Computed values

DFT-r2SCAN gives orthorhombic Ga₁₅V₄₈BC₁₆ (#42) a bulk modulus of 200 GPa.
r2SCAN+rVV10 predicts that a (202̄3)-oriented NiAs-type MgSe surface has a surface energy of 0.79 J/m².
DFT-HSE06 gives tetragonal BiTa₆O₃₀As₅ (#81) a calculated band gap with spin-orbit coupling of 3.10 eV.
r2SCAN+rVV10 predicts that rhombohedral Au (#166) has a mean surface energy of the equilibrium shape of 1.05 J/m², a share of the equilibrium shape on its main form of face of 24 %, a flatness of the equilibrium shape of 1.31, an elongation of the equilibrium shape of 1, a sphericity of the equilibrium shape of 0.92 and a formation energy of a 5 nm particle of 0.231 eV per atom. In the lab, Au (Fm-3m) shows a mean surface energy of 1.4 J/m² (solid-vapor).
DFT-r2SCAN predicts that orthorhombic HgNa₂S₂ (#64) has an energy of formation of -0.92 eV per atom.
DFT-r2SCAN predicts that cubic ZnMg₃N (#221) has an energy of formation of -0.38 eV per atom.
DFT-r2SCAN predicts that the (0001) surface of Ti15O14N7 (R3) has a surface energy of 0.42 J/m².
DFT-r2SCAN predicts that tetragonal PaLuO₄ (#141) has a volume of 12.5 Å³ per atom.
r2SCAN+rVV10 predicts that Ti5Sn2B8 (P-3m1) has a volume of 10.9 Å³ per atom.
DFT-PBEsol predicts that tetragonal SnPBr (#76) has a density of 4.44 g/cm³ and an energy above competing phases of 49 meV/atom.
DFT-r2SCAN predicts that the (111) surface of ThPt5Si (P4/mmm) has a surface energy of 1.48 J/m².
DFT-r2SCAN predicts that rhombohedral Sc₁₅BaS₁₆ (#166) (spin-restricted) has a volume of 18.3 Å³ per atom.
r2SCAN+rVV10 predicts that cubic Zn₄CaS₅ (#198) has a density of 3.84 g/cm³ and a cohesive energy of 3.61 eV/atom.
DFT-r2SCAN predicts that trigonal Sn₂AuNi (#164) has a shear modulus of 40 GPa and a Young's modulus of 108 GPa.
r2SCAN+U ΔSCF, scaled to measurement predicts that BaSrOI2 (C2/m) has an estimated energy of Ce³⁺'s lowest 4f-5d absorption of 2.90 eV.
derived from HSE06, and from the study of self-trapping (r2SCAN, with the carrier's self-interaction removed), with any spin-orbit correction predicts that monoclinic KVO₅Se (#4) has a calculated band gap, with any spin-orbit shift, less the depth of the self-trapped hole's level of 2.39 eV.
DFT-r2SCAN predicts that ScAl7P8 (P3m1) has a shear modulus of 39 GPa and a Young's modulus of 102 GPa.
r2SCAN+rVV10 gives rhombohedral RuSc₆NaI₁₂ (#148) a density of 4.80 g/cm³, an energy above competing phases of 13 meV/atom and a cohesive energy of 3.82 eV/atom.
DFT-r2SCAN predicts that hexagonal Ir₇Os₂B (#187) has a density of 21.46 g/cm³, an energy above competing phases of 57 meV/atom, a cohesive energy of 7.20 eV/atom and a states at Fermi level of 0.91 per eV per atom.
DFT-r2SCAN gives a (101̄)-oriented monoclinic Nd₅CSe₄ surface (#12) a surface energy of 0.62 J/m².
DFT-HSE06 predicts that triclinic NbGa₂₄B₇N₃₂ (#1) has a calculated band gap of 1.04 eV.
DFT-r2SCAN gives a (001)-oriented monoclinic HfBi₂₄Pb₃Te₁₂Se₁₂S₄ surface (#8) (remark: on the S side of (001), O next to Hf, H to S) a barrier to splitting gaseous H2O in r2SCAN of 0.36 eV, a barrier to splitting adsorbed H2O in r2SCAN of 0.83 eV, a transition-state energy for splitting H2O in r2SCAN of 0.36 eV and an energy of H2O's fragments side by side in r2SCAN of 0.05 eV.
DFT-HSE06 gives tetragonal Zn₂OSe (#122) a volume of 16.6 Å³ per atom.
DFT-r2SCAN gives triclinic HfAlYCaO₆ (#2) a net moment of 0.00 μB per atom.
a learned potential, on slabs that it relaxed and DFT didn't gives triclinic Mo₂InO₄ (#2) a mean surface energy of the equilibrium shape, from slabs that a learned potential relaxed and DFT didn't of 0.44 J/m², a share of the equilibrium shape on its main form of face, from slabs that a learned potential relaxed and DFT didn't of 72 %, a flatness of the equilibrium shape, from slabs that a learned potential relaxed and DFT didn't of 5.69, an elongation of the equilibrium shape, from slabs that a learned potential relaxed and DFT didn't of 1.18 and a sphericity of the equilibrium shape, from slabs that a learned potential relaxed and DFT didn't of 0.57.
DFT-r2SCAN predicts that macedonite (TiPbO₃) has an energy of formation of -2.55 eV per atom. As measured, it has a formation enthalpy of -2.476 eV/atom (298 K, Kubaschewski's thermochemical tables).
DFT-r2SCAN predicts that tetragonal Bi₂W₄Ti₂Na (#139) has an energy of formation of -0.09 eV per atom.
DFT-r2SCAN gives cubic AlRu₂Si (#225) a volume of 12.6 Å³ per atom.
rev-vdW-DF2 gives NdYC (R-3m) an energy of formation of -0.25 eV per atom.
DFT-PBEsol gives tetragonal Sn₁₀Au₈OsMg₈ (#119) a shear modulus of 28 GPa and a Young's modulus of 75 GPa.
HSE06+D3 gives orthorhombic In₂CaSe₄ (#66) an energy of formation of -1.10 eV per atom.
r2SCAN+rVV10 gives monoclinic In₂Cd₂Se₅ (#4) a density of 5.52 g/cm³, an energy above competing phases of 6 meV/atom and a cohesive energy of 3.09 eV/atom.